crystal, space group, case, experiment, functional, remark, result
γ2-CoZn13, -, -, -, MACE-MPA-0 (machine-learned potential), -, formation energy -0.05 eV/atom
full-Heusler ZrCo2Ga, -, -, -, OFR2, -, calculated band gap 0.00 eV
MgZnSe2, P4/mmm, -, -, GGA-PBEsol, -, lowest optical phonon at the zone centre (negative if imaginary) 42.26 cm⁻¹
TiPbSe, P4/nmm, -, -, GGA-PBEsol, -, density 8.694 g/cm³; mean distance to the nearest neighbour 2.682 Å; lattice constant a 4.002 Å; lattice constant c 7.969 Å; mean distance from the Pb site to its 8 nearest neighbours 2.947 Å
SiH3F, P2_1/c, -, -, HSE06+D3, -, mean electron effective mass 0.98 m_e
EuCu2Ga2, P4/nmm, -, -, r²SCAN, -, bulk modulus 80 GPa
In3B2Sb5, I-4m2, -, -, r²SCAN, -, density of states within about 0.2 eV of the Fermi level 0.087 states/eV per atom
NiTiO3, R32, (0001) plane strained biaxially by -4.5%, -, HSE, not the ground state, calculated band gap 2.75 eV
NpCuPO, P4/nmm, -, -, r²SCAN, -, density of states within about 0.2 eV of the Fermi level 1.355 states/eV per atom; spin polarisation near the Fermi level 94.73 %; largest spin moment on one atom 3.364 μB
NiCrSb2, P6_3/mmc, -, -, r²SCAN, not the ground state, density 7.401 g/cm³; mean distance to the nearest neighbour 2.662 Å; lattice constant a 3.982 Å; lattice constant c 11.57 Å; mean distance from the Cr site to its 8 nearest neighbours 2.858 Å
MgZnGaAl2, I4mm, -, -, PET-OMAD-S (machine-learned potential), without LO-TO splitting, highest zone-center phonon frequency 309 cm-1
FeRh2In, Pm-3m, -, -, PET-OMat-S (machine-learned potential), -, shear modulus (Hill average) 57.25 GPa; Young's modulus (Hill average) 154.2 GPa; highest zone-centre vibration of the computed cell 238.3 cm⁻¹; energy relative to the Fm-3m order -10.21 meV/atom; Poisson's ratio (Hill average) 0.347
Hf3NbCN3, Amm2, -, -, vdW-DF-cx, -, density of states within about 0.2 eV of the Fermi level 0.298 states/eV per atom
GaP, Pa-3, -, "GaP (zincblende, F-43m): electron mass 0.35 m_e", GGA-PBEsol, doubtful: the gap is so narrow that the bands may be inverted, mean electron effective mass 0.04 m_e
Fe2Mn, C2/m, uniaxial strain ε = +3% along [010], -, GGA-PBEsol, -, lattice constant a 7.613 Å; lattice constant b 3.548 Å; lattice constant c 2.426 Å; density 8.815 g/cm³; mean distance to the nearest neighbour 2.416 Å; shortest distance from Mn to its first shell of neighbours 2.416 Å
Heusler Ni2MnSb, Fm-3m, -, volume 13.50 Å³/atom (diffraction), GGA-PBEsol, -, volume 13.3 Å³/atom
Pt2CuAl4, I4/mmm, -, -, PET-OMat-S (machine-learned potential), -, volume 15.2 Å³/atom
NpAu2Ge2, I4/mmm, -, -, MACE-MPA-0 (machine-learned potential), not the ground state; without LO-TO splitting, highest zone-center phonon frequency 261 cm-1
Rh5Co, P-3m1, (0001) plane strained biaxially by +1%, -, vdW-DF-cx, -, density of states within about 0.2 eV of the Fermi level 1.321 states/eV per atom; spin polarisation near the Fermi level -6.96 %; largest spin moment on one atom 1.637 μB
Ag3BrI2, Imm2, -, -, GGA-PBEsol, -, calculated band gap 1.06 eV
KHgNO3Cl2, P6_3/mmc, -, -, SG4, doubtful: it relaxed to a cell whose proportions differ from the given one's by over 8%, mean electron effective mass 1.06 m_e
ScSb, P6_3/mmc, initialized in the NiAs-type phase, -, SevenNet-0 (machine-learned potential), -, shear modulus (Hill average) 16.49 GPa; Young's modulus (Hill average) 45.07 GPa; energy relative to the rocksalt structure 4.00 meV/atom; Poisson's ratio (Hill average) 0.367; longitudinal speed of sound in a polycrystal 3.818 km/s; transverse speed of sound in a polycrystal 1.751 km/s
WO2, Fm-3m, -, -, r²SCAN, -, density of states within about 0.2 eV of the Fermi level 1.559 states/eV per atom; mean Fermi velocity 1.973 10⁵ m/s; energy relative to the rutile structure 487.1 meV/atom
Mn3Al2Sn, Cmmm, -, -, DFT-LDA, doubtful: it includes the strain energy of another functional's geometry, formation energy -0.02 eV/atom
CrRu2MgZn, Pmmn, "(100) biaxial strain, ε∥ = +2.25%, ε⊥ = 0", -, SevenNet-0 (machine-learned potential), -, "energy relative to the unstrained cell 10.02 meV/atom; mean in-plane stress, positive in tension 4.229 GPa"
delafossite CuGaO2, R-3m, uniaxial strain ε = +1.5% along [11-20], -, PET-OMat-S (machine-learned potential), -, "energy relative to the unstrained cell 1.318 meV/atom; uniaxial stress, positive in tension 2.473 GPa"
Rb2KAg3Sb2, R-3m, (10-10) plane strained biaxially by +2%, -, GGA-PBEsol, -, volume 32.6 Å³/atom
ZnGeO3, Amm2, -, -, SevenNet-0 (machine-learned potential), -, bulk modulus 86 GPa
C18H12ClN3O3, P-1, -, -, SevenNet-0+D3(BJ) (machine-learned potential), -, formation energy -0.17 eV/atom
Sr2MoRhO6, R-3, -, -, CHGNet 0.3.0 (machine-learned potential), -, volume 12.8 Å³/atom
Ni4Pd3, I4/mmm, -, -, PET-OMat-S (machine-learned potential), -, elastic constant C44 105.3 GPa; Poisson's ratio (Hill average) 0.336; longitudinal speed of sound in a polycrystal 5.135 km/s; transverse speed of sound in a polycrystal 2.551 km/s; elastic Debye temperature 364.3 K
Pt4Pd4Ga, I4/mmm, -, -, r²SCAN, -, formation energy -0.25 eV/atom